{"formula": "Rb2Cd2TeO6", "sg": "C2/m", "xc": "HSE06", "calculated least direct gap [eV]": 3.37}
{"formula": "Ba3Ta2O8", "sg": "R-3m", "xc": "HSE06", "calculated least direct gap [eV]": 6.10, "density [g/cm³]": 6.54, "energy above competing phases [meV/atom]": 42}
{"formula": "Bi(N3)3", "sg": "P-1", "xc": "HSE06", "calculated least direct gap [eV]": 3.14}
{"formula": "Cu2ZnSiTe2S2", "sg": "C2", "xc": "HSE06", "calculated least direct gap [eV]": 1.80, "calculated band gap with spin-orbit coupling [eV]": 1.70, "density [g/cm³]": 5.04, "energy above competing phases [meV/atom]": 44}
{"formula": "AlTeI", "sg": "Pnma", "xc": "HSE06", "calculated least direct gap [eV]": 3.02, "calculated band gap with spin-orbit coupling [eV]": 2.75}
{"formula": "ordered Cd0.2Zn0.8Te0.8S0.2", "sg": "Imm2", "xc": "HSE06", "calculated least direct gap [eV]": 1.95, "calculated band gap with spin-orbit coupling [eV]": 1.73}
{"formula": "Sr9Cu2Zn4O14", "sg": "C2/m", "xc": "HSE06", "calculated least direct gap [eV]": 3.68}
{"formula": "Ge3Te2Se", "sg": "P-3m1", "xc": "HSE06", "calculated least direct gap [eV]": 0.50, "calculated band gap with spin-orbit coupling [eV]": 0.35}
{"formula": "Rb2CuTaTe4", "sg": "Fddd", "xc": "HSE06", "calculated least direct gap [eV]": 2.11, "calculated band gap with spin-orbit coupling [eV]": 1.98}
{"formula": "La3Mo4O16F", "sg": "P-1", "xc": "HSE06", "calculated least direct gap [eV]": 5.23, "density [g/cm³]": 4.77, "energy above competing phases [meV/atom]": 21}
{"formula": "Ba3W2O9", "sg": "R-3c", "xc": "HSE06", "calculated least direct gap [eV]": 5.06}
{"formula": "tetragonal SrMoO4", "xc": "HSE06", "calculated least direct gap [eV]": 5.25, "calculated band gap with spin-orbit coupling [eV]": 5.24}
{"formula": "Zn2AlAsS2", "sg": "P3m1", "xc": "HSE06", "calculated least direct gap [eV]": 2.24, "calculated band gap with spin-orbit coupling [eV]": 2.14}
{"formula": "BaHfN2", "sg": "P4/nmm", "xc": "HSE06", "calculated least direct gap [eV]": 2.32, "calculated band gap with spin-orbit coupling [eV]": 2.21, "experiment": "smallest direct gap 2.18 eV (298 K, diffuse reflectance), band gap 2.17 eV (polycrystal, optical absorption edge)"}
{"formula": "Cu3PSe2S2", "sg": "Pmn2_1", "xc": "HSE06", "calculated least direct gap [eV]": 1.60, "calculated band gap with spin-orbit coupling [eV]": 1.58}
{"formula": "CaO2", "sg": "I4/mmm", "xc": "r²SCAN0", "calculated least direct gap [eV]": 6.01, "density [g/cm³]": 3.39, "energy above competing phases [meV/atom]": 95, "experiment": "density 3.23 g/cm³"}
{"formula": "YNbN2", "sg": "P63/mmc", "xc": "r²SCANh", "calculated least direct gap [eV]": 0.81, "calculated band gap with spin-orbit coupling [eV]": 0.44, "density [g/cm³]": 7.20, "energy above competing phases [meV/atom]": 4}
{"formula": "DyAsTe", "sg": "Pnma", "xc": "HSE06", "remark": "4f levels left out", "calculated least direct gap [eV]": 0.57, "calculated band gap with spin-orbit coupling [eV]": 0.49}
{"formula": "Tl3(CO3)F", "sg": "P6_3/m", "xc": "HSE06", "calculated least direct gap [eV]": 3.91, "calculated band gap with spin-orbit coupling [eV]": 3.33}
{"formula": "KAgTe", "sg": "P4/nmm", "xc": "HSE06", "calculated least direct gap [eV]": 1.67, "calculated band gap with spin-orbit coupling [eV]": 1.43}
{"formula": "CaTeO4", "sg": "P2/c", "xc": "HSE06", "calculated least direct gap [eV]": 3.89}
{"formula": "Ho4Te3S4", "sg": "C2/m", "xc": "HSE06", "remark": "4f levels left out", "calculated least direct gap [eV]": 2.06}
{"formula": "ordered CdSn0.5Ge0.5P2", "sg": "I-4", "xc": "r²SCAN", "calculated least direct gap [eV]": 1.01}
{"formula": "PbMgCdO4", "sg": "Imma", "xc": "HSE06", "calculated least direct gap [eV]": 2.07}